Q: What does DFT (PBEsol) give for Br6PbRbTl [P312, no. 149] (+1.5% biaxial strain in the (11-20) plane, other dimensions held)?
A: The mean electronic relative permittivity is 3.625 and the long-wavelength refractive index (mean over directions) is 1.904.

Task: estimate the SG4 result for KPo2Y [P6_3/mmc, no. 194].
Answer: mean electronic relative permittivity 8.213, long-wavelength refractive index (mean over directions) 2.866 and birefringence (extraordinary less ordinary index) -0.554

Q: What does r²SCAN+D3(BJ)-ATM give for Sc2ZnGeO6 [R3] (+5.4% shear strain between [11-20] and [1-100])?
A: The mean electronic relative permittivity is 4.289 and the long-wavelength refractive index (mean over directions) is 2.071.

Q: What does DFT (PBEsol) give for Br6CsLiTe [P312, no. 149]?
A: The mean electronic relative permittivity is 3.628, the long-wavelength refractive index (mean over directions) is 1.905 and the birefringence (extraordinary less ordinary index) is -0.218.

Q: What does r2SCAN meta-GGA give for ZnGa2Te4 [P-42m] (remark: doubtful)?
A: The mean electronic relative permittivity is 9.178 and the long-wavelength refractive index (mean over directions) is 3.030.

Task: estimate the HLE16 result for F6ZnZr [R-3, no. 148] (+1.6% uniaxial strain along [0001], other dimensions held).
Answer: mean electronic relative permittivity 1.917, long-wavelength refractive index (mean over directions) 1.385 and birefringence (extraordinary less ordinary index) 0.004

Task: estimate the DFT (PBEsol) result for cristobalite-type GeO2 [P4_12_12, no. 92].
Answer: mean electronic relative permittivity 2.986, long-wavelength refractive index (mean over directions) 1.728 and birefringence (extraordinary less ordinary index) -0.007
In experiments on GeO2 (P42/mnm), the electronic permittivity is 4.1 (in the basal plane). In experiments on GeO2 (amorphous), the refractive index is 1.607 (at 589 nm). In experiments on GeO2 (hexagonal, P3121), the size of the birefringence is 0.04.

Q: What does DFT (PBEsol) give for Cd3MgSSe3 [R3m, no. 160] (remark: doubtful)?
A: The mean electronic relative permittivity is 6.530 and the long-wavelength refractive index (mean over directions) is 2.555.

Task: estimate the r2SCAN meta-GGA result for Se4Te3Y4 [C2/m, no. 12].
Answer: mean electronic relative permittivity 7.594 and long-wavelength refractive index (mean over directions) 2.756

Task: estimate the r2SCAN meta-GGA result for Cd2MgS2Se2Zn [Pm, no. 6].
Answer: mean electronic relative permittivity 5.424 and long-wavelength refractive index (mean over directions) 2.329

Q: What does DFT (PBEsol) give for K2TlI3 [Immm]?
A: The mean electronic relative permittivity is 3.848 and the long-wavelength refractive index (mean over directions) is 1.962.

Q: What does SG4 give for BeSe2Zn [Cm, no. 8]?
A: The mean electronic relative permittivity is 6.744 and the long-wavelength refractive index (mean over directions) is 2.597.